Calculated properties

PBEsol gives CaPtN (P42/mmc) (remark: without LO-TO splitting) a top zone-centre optical mode of 911 cm⁻¹.
PBEsol predicts that PdPtB (Cm) has a volume of 12.7 Å^3/atom.
LDA predicts that CaCoS2O8 (C2/m) (parallel spins) has a net magnetic moment μ of 0.25 μ_B/atom.
PBEsol predicts that Ba2MgSO6 (Fm-3m) (at the lattice parameters of Sr2MgSO6) (remark: without LO-TO splitting) has a top zone-centre optical mode of 760 cm⁻¹.
r2SCAN gives Ge2Si7C (R3m) a crystal density of 3.132 g cm⁻³, a mean nearest-neighbour distance of 2.232 angstrom, a unit-cell edge length a of 3.756 angstrom, a c of 46.06 angstrom and a ⟨d⟩ from the Ge site to its 4 NNs of 2.322 angstrom.
rigid-ion Morse (force field) predicts that Ca2MnO3 (Immm) has a volume of 12.8 Å^3/atom.
PET-OMat-S (machine-learned potential) gives FeCdGa5 (Ama2) (remark: without LO-TO splitting) a top zone-centre optical mode of 289 cm⁻¹.
PBEsol gives HfNi7 (P-6m2) (sheared by +2.4% between the [1-100] and [0001] axes) a mean nearest-neighbour distance of 2.452 angstrom, a shortest center-to-vertex distance in the Ni coordination polyhedron of 2.393 angstrom and a longest Ni bond length in the first coordination shell of 2.683 angstrom.
SevenNet-l3i5 (machine-learned potential) predicts that L12 TiPd3 (ε_biax = +1.2% in the (111) plane) has a volume of 15.4 Å^3/atom. In the lab, unstrained TiPd3 (Pm-3m) shows a volume of 13.94 Å³/atom (diffraction).
mBEEF predicts that PtNi5Si6 (Pmm2) has a mean density of states in a window of roughly ±0.4 eV centred on E_F of 0.254 states/eV per atom.
MACE-MPA-0 (machine-learned potential) gives CeCdPO (R-3m) a bulk modulus B of 82 GPa.
HSE06 gives Pb3SnS4 (C2/c) (uniaxially strained by -1.5% along [001], zero transverse strain) a computed bandgap of 0.36 eV.
GAM predicts that Hg4STe3 (P3m1) has a volume of 36.7 Å^3/atom.
r2SCAN predicts that Hf6NiAs2 (P-62m) (at the lattice parameters of Ti6NiAs2) has a mean density of states in a window of roughly ±0.2 eV centred on E_F of 0.557 states/eV per atom.
r2SCAN gives Zn7Al3 (C2/m) a crystal density of 5.977 g cm⁻³, a mean nearest-neighbour distance of 2.720 angstrom, a unit-cell edge length a of 14.37 angstrom, a b of 3.892 angstrom, a c of 5.453 angstrom and a ∠(a, c) of the conventional cell of 101.1 deg.
r2SCAN gives Fe3Co2Ni7 (C2) (ε_biax = +2% in the (001) plane) a net magnetic moment μ of 1.45 μ_B/atom.